Calculated properties

When AgIn₃As₂Te₂ (space group P4̄m2) is calculated with HSE, the computed Eg^dir is 0.41 eV and the computed band-gap energy (incl. SOC) is 0.23 eV. We ran HSE on CsGaP (space group C2/m) and found that its computed Eg^dir is 1.36 eV and its computed band-gap energy (incl. SOC) is 0.91 eV. We ran HSE on Cu₂GeTe₂Se (space group Cc) and found that its computed Eg^dir is 0.27 eV and its computed band-gap energy (incl. SOC) is 0.06 eV. When CdInPSe (space group R3m) is calculated with HSE, the computed Eg^dir is 1.30 eV and the computed band-gap energy (incl. SOC) is 1.23 eV. In experiments on KV3O8 (P21/m), the smallest direct gap is 2.23 eV (powder, diffuse reflectance). We ran HSE on KV₃O₈ (space group P2₁/m) and found that its computed Eg^dir is 3.64 eV. Experiment gives SrZnSnSe4 (orthorhombic) a band gap of 2.14 eV. When SrZnSnSe₄ (space group Ama2) is calculated with HSE, the computed Eg^dir is 2.70 eV and the computed band-gap energy (incl. SOC) is 2.58 eV. We ran HSE on Ga₂SiSe (space group I4̄2d) and found that its computed Eg^dir is 1.78 eV, its computed band-gap energy (incl. SOC) is 1.65 eV, its volumetric mass density is 4.38 g/cm^3 and its formation energy with respect to competing phases is 43 meV atom⁻¹. We ran HSE on CuCd2GaSe4 (space group I-42m) and found that its computed Eg^dir is 1.32 eV and its computed band-gap energy (incl. SOC) is 1.22 eV. When LiGeON (space group Pca2₁) is calculated with HSE, the computed Eg^dir is 5.12 eV and the computed band-gap energy (incl. SOC) is 5.12 eV. We ran HSE on BaAs₂ (space group Pc) and found that its computed Eg^dir is 0.85 eV and its computed band-gap energy (incl. SOC) is 0.81 eV. We ran HSE on ScAsTe (space group Pnma) and found that its computed Eg^dir is 0.61 eV, its computed band-gap energy (incl. SOC) is 0.46 eV, its volumetric mass density is 6.18 g/cm^3 and its formation energy with respect to competing phases is 37 meV atom⁻¹. We ran HSE on Cs₂PbBr₆ (space group Fm3̄m) and found that its computed Eg^dir is 1.12 eV.